First-principles data

ZrSiC2 (space group #186), ε_biax = -2.4% in the (0001) plane
functional: GGA-PBEsol
lattice constant a: 3.207 Å
lattice constant c: 11.36 Å
density: 4.705 g/cm³
mean distance to the nearest neighbour: 1.958 Å
shortest distance from Si to its first shell of neighbours: 1.904 Å
longest distance from Si to its first shell of neighbours: 1.935 Å

WMo3S6Se2 (space group #6)
functional: r2SCAN meta-GGA
remark: doubtful: it includes the strain energy of another functional's geometry
energy of formation: -0.91 eV/atom

1T-TiTe2
functional: HSEsol
calculated band gap: 0.00 eV
measured: band gap = 0 eV (metallic, no gap)

GaN, ε_biax = +2% in the (0001) plane
functional: GGA-PBEsol
energy relative to the unstrained cell: 11.63 meV/atom
mean in-plane stress, positive in tension: 8.004 GPa

Mg2CdZn3Se6 (space group #156)
functional: HSE06@PBE
calculated band gap: 2.04 eV

ordered Sn0.5Ge0.5S2 (space group #82), +2.4% uniaxial deformation along [100]
functional: GGA-PBE
calculated smallest direct gap: 2.082 eV

ZnSiO3 (space group Ibam), -2% biaxial strain in the (100) plane
functional: GGA-PBE
calculated smallest direct gap: 3.835 eV

GeBi2Se2Te2 (space group #160)
functional: PBE+rVV10L
volume: 29.9 Å³/atom

Sc3MnO6 (space group #36)
functional: PBE+U
volume: 11.3 Å³/atom

Si4GeC3 (space group #215)
functional: r2SCAN meta-GGA
remark: without LO-TO splitting
top optical phonon: 665 cm-1

hexagonal Gd2O3
functional: r2SCAN meta-GGA
remark: doubtful: it includes the strain energy of another functional's geometry
energy of formation: -3.74 eV/atom
measured: Gd2O3 (Ia-3): formation enthalpy = -1819.6 kJ/mol (298.15 K)

ordered W0.5Mo0.5Al2 (space group #22)
functional: EAM (force field)
remark: doubtful: it relaxed to a cell whose proportions differ from the given one's by over 8%
volume: 16.4 Å³/atom

PdSeS (space group Pca21), -1% biaxial strain in the (001) plane
functional: rev-vdW-DF2
longest distance from Se to its first shell of neighbours: 2.466 Å
strain normal to the (001) plane: 2.636 %

ordered W0.5Mo0.5O3 (space group #25)
functional: PET-OMat-S (machine-learned potential)
remark: without LO-TO splitting
top optical phonon: 918 cm-1

Ti2Ta2NbIr5 (space group #123)
functional: SevenNet-0 (machine-learned potential)
volume: 15.8 Å³/atom

Sc2ZnSn (space group #123)
functional: SevenNet-l3i5 (machine-learned potential)
remark: doubtful: it relaxed to a cell whose proportions differ from the given one's by over 8%
volume: 20.8 Å³/atom